1. cubic aluminum fluoride, Va_F[0], cell size N_atoms = 32: PBE+D3(BJ) cell spin magnetic moment 1 μ_B, maximum atom-resolved spin moment 0.076 μ_B
2. tetragonal Ag-In-Sn compound Ag3In2Sn (P4/mmm), Li_Ag (next to 4 Ag and 8 In), 16.7% Li doping: r²SCAN cell length a 3.097 angstrom, unit-cell edge length c 12.97 angstrom, mean distance between the dopant and its 12 nearest neighbours 3.056 angstrom, relative change in mean atomic volume -0.673 %
3. tetragonal CdTeMoO6 (P-421m), 2D sheet, 2-layer: rev-vdW-DF2 cleaving energy 0.45 J m-2
4. cubic Sc3LaN (scandium lanthanum nitride) (Pm-3m), O_N, 25% O doping: r²SCAN average DOS within approximately ±0.4 eV of the Fermi level 1.026 states/eV per atom
5. orthorhombic CaMg3F8 (calcium magnesium fluoride) (Immm): HSE06@PBE calculated E_gap 8.86 eV
6. GaAlS3 (Cc), (010) surface, 6.4 Å film: GGA-PBEsol surface energy 0.44 J m-2
7. cubic Si4Ge3C (P-43m): PET-OMat-S (machine-learned potential) bulk modulus B_0 91 GPa
8. InAu2BiSb2 (R3m), (11-20) surface, 7.0 Å film: GGA-PBE surface energy 0.36 J m-2
9. Ga3SbAs2 (P3m1), (11-20) surface, 4.2 Å film: HSEsol calculated minimum direct energy gap 2.129 eV
10. delta-TiH2 (Fm-3m): GGA-PBE cell volume per atom 7.2 Å3/atom; vs measured: volume 7.25 Å³/atom (diffraction)
11. rock salt zirconium carbide (Fm-3m), Hf_Zr, 1-in-16 replacement: PET-MAD-S 1.6 (machine-learned potential) ΔE_sub -0.15 eV
12. zirconia, (001) slab, about 14 Å thick, with selenium in place of the outermost oxygen: HSE06@PBE ionization potential 6.78 eV